Computed values

r²SCAN+D3(BJ) run on LaHBrI (space group P63mc, no. 186) finished: lowest zone-centre optic mode frequency (negative when imaginary) = 16.52 cm⁻¹
HSE run on SrAuGe (space group P-6m2) (remark: doubtful: differences from other cells or methods may come from unequal k-meshes, smearings or other settings; without LO-TO splitting) finished: top zone-centre optical mode = 166 cm⁻¹
r²SCAN run on Hf2ZrAu3Ag3Zn3 (space group Imm2) finished: volume per atom = 17.4 Å³/atom
mBEEF run on Ti3Si (space group Cmcm, no. 63) finished: E_form = -0.42 eV per atom
HSE run on MnFe2Si (space group Fm-3m), +2.4% shear strain between [110] and [001] (remark: doubtful: the cells may be in different spin or electronic states, so their differences needn't come from the stated change) finished: lowest zone-centre optic mode frequency (negative when imaginary) = 171.2 cm⁻¹
LDA run on CsCl-type potassium hydride (space group Pm-3m, no. 221), (001) biaxial strain, ε = +1.2% finished: theoretical band gap = 1.88 eV
r²SCAN run on Ti2BaKO6 (space group Fm-3m, no. 225) finished: density ρ = 4.909 g/cm^3, average nearest-neighbor distance = 2.146 angstrom, cell length a = 7.927 angstrom, average nearest-neighbor distance at the 6-coordinate Ti site = 1.982 angstrom
LAK run on Cu2ZrBi2 (space group P-3m1) finished: E_form = -0.07 eV per atom
HSE run on W3Ti2C2N3 (space group P3m1, no. 156) finished: magnetic moment per atom = 0.15 Bohr magnetons per atom
GAM run on Si2GeS6 (space group Fdd2) (remark: doubtful) finished: m_h* (harmonic average over directions) = 2.413 m_0
MACE-MPA-0 (machine-learned potential) run on Ca3SiO5 (space group P-43m) finished: volume per atom = 14.0 Å³/atom; vs measured: Ca3SiO5 (Cm): volume = 13.36 Å³/atom (diffraction)
r²SCAN run on TlHBr (space group Immm) finished: lowest zone-centre optic mode frequency (negative when imaginary) = -151.1 cm⁻¹, average electronic part of the relative permittivity = 3.401, mean long-wavelength refractive index = 1.844
HSE run on Ba2P (space group Fm-3m) finished: E_form = -0.92 eV per atom
MS-B86bl run on InHf3N (space group Pm-3m, no. 221), keeping the Ti3InN lattice finished: theoretical band gap = 0.00 eV
HSE run on HfMo3C4 (space group Cmmm) finished: bulk modulus B_0 = 340 GPa
HISS+SOC run on germanium monosulfide (GeS) (space group Cmcm, no. 63) finished: theoretical band gap = 0.82 eV; vs measured: GeS (Pnma): band gap = 1.59 eV (single crystal, room-temperature absorption)
N12 run on Sn2HfO6 (space group P-31m, no. 162), uniaxial strain ε = +1.2% along [0001] finished: lowest zone-centre optic mode frequency (negative when imaginary) = 103.7 cm⁻¹, average electronic part of the relative permittivity = 4.363, mean long-wavelength refractive index = 2.089, linear birefringence (e-ray index minus o-ray index) = -0.054
HSE run on Ta2PtPd (space group Cmmm), +0.5% biaxial strain in the (001) plane finished: average DOS within approximately ±0.2 eV of the Fermi level = 0.479 states/eV per atom, Fermi-surface average of v_F = 6.656 10⁵ m/s, E(ε) − E(0) = 1.238 meV/atom, mean in-plane stress (negative in compression) = 2.575 GPa
PET-MAD-S 1.6 (machine-learned potential) run on TiNbCAs (space group P63mc) finished: E_form = -0.94 eV per atom
PET-OMAD-S (machine-learned potential) run on alpha-GeSe (space group Pnma) (remark: doubtful: it includes the strain energy of another functional's geometry) finished: E_form = -0.22 eV per atom; vs measured: formation enthalpy = -50.3 kJ/mol (298.15 K)
r²SCAN run on ordered Zr0.5Ti0.5As (space group R-3m, no. 166) finished: volume per atom = 18.8 Å³/atom
LDA run on NbRb3SeTe3 (space group R3m, no. 160), +2.4% biaxial (0001) strain at constant perpendicular cell length finished: E(ε) − E(0) = 3.649 meV/atom, mean in-plane stress (negative in compression) = 0.699 GPa
GW (G₀W₀@HSE06) run on AuAg3Se2 (space group R-3c, no. 167), keeping the Na3AuSe2 lattice finished: theoretical direct gap E_g,dir = 1.606 eV; vs measured: unstrained AuAg3Se2 (I4132): band gap = 0.9 eV (powder, diffuse reflectance)
PET-OMat-S (machine-learned potential) run on InCuAuPd (space group Pmmm, no. 47) finished: E_form = -0.27 eV per atom